First-principles data

When Zr2Pt2Se7Te (P3m1) is calculated with rVV10, the volume is 25 Å³/atom. When TaAlSn (Imma) is calculated with r2SCAN+SOC, the volume is 23 Å³/atom. We ran MACE-MPA-0 (machine-learned potential) on K2H6GeO6 (R-3) and found that its volume is 10 Å³/atom. When ScTi3Sb2P2 (P3m1) is calculated with r2SCAN meta-GGA, the volume is 19 Å³/atom. When SrMgCo2Si2 (P-3m1) is calculated with HSE06 hybrid DFT (remark: doubtful), the volume is 19 Å³/atom. We ran DFT (PBEsol) on SrZn3O4 (Pm-3m) and found that its volume is 12 Å³/atom. We ran HSE06 hybrid DFT on HgPbSe2 (P-4m2) and found that its volume is 35 Å³/atom. We ran r2SCAN meta-GGA on InGa3N3As (Cm) (+2% biaxial strain in the (010) plane) and found that its volume is 15 Å³/atom. We ran HSE06 hybrid DFT on Ge5SSe3Te (R3m) ((0001) in-plane biaxial strain of +0.5%) and found that its volume is 24 Å³/atom. When CsScTe2 (P63/mmc) is calculated with r2SCAN+D3(BJ), the volume is 35 Å³/atom. We ran PET-MAD-S 1.6 (machine-learned potential) on CuAu-ordered Ga0.5Al0.5As (P-4m2) and found that its volume is 23 Å³/atom. We ran rMS-RPBEl on Al2B3N5 (I-4m2) (P = 2.5 GPa) and found that its volume is 8 Å³/atom. We ran DFT (PBEsol) on ThNBr (P4/nmm) (remark: doubtful: it relaxed to a cell whose proportions differ from the given one's by over 8%) and found that its volume is 21 Å³/atom. We ran PET-MAD-S 1.6+D3(BJ) (machine-learned potential) on Li6Au2IBr3 (C2) and found that its volume is 21 Å³/atom. When AuCuGa2TeSe3 (Cm) is calculated with HSE06 hybrid DFT, the volume is 25 Å³/atom. We ran rev-vdW-DF2 on GeSiC2 (P-6m2) and found that its volume is 15 Å³/atom. We ran MACE-MPA-0 (machine-learned potential) on ScCdPd4 (F-43m) and found that its volume is 18 Å³/atom. When InP2O4Br (P4/mmm) is calculated with HSE06 hybrid DFT, the volume is 13 Å³/atom. When HfNbC2 (R-3m) ((11-20) in-plane biaxial strain of +3%) is calculated with r2SCAN meta-GGA, the volume is 12 Å³/atom. We ran DFT (PBEsol) on LaY3In4S12 (Pm) and found that its volume is 22 Å³/atom. When Rb2PdF5 (P4/mmm) ((100) in-plane biaxial strain of -1.2%) is calculated with rev-vdW-DF2, the volume is 19 Å³/atom. We ran rigid-ion Morse (force field) on rutile-type ZrO2 (P = 8 GPa) and found that its volume is 12 Å³/atom. In the lab, ZrO2 (P21/c) at ambient pressure shows a volume of 11.72 Å³/atom (diffraction). When CuIn2SnBi (P3m1) is calculated with DFT (PBEsol), the volume is 25 Å³/atom. We ran DFT (PBEsol) on RaSrO2 (R-3m) and found that its volume is 20 Å³/atom.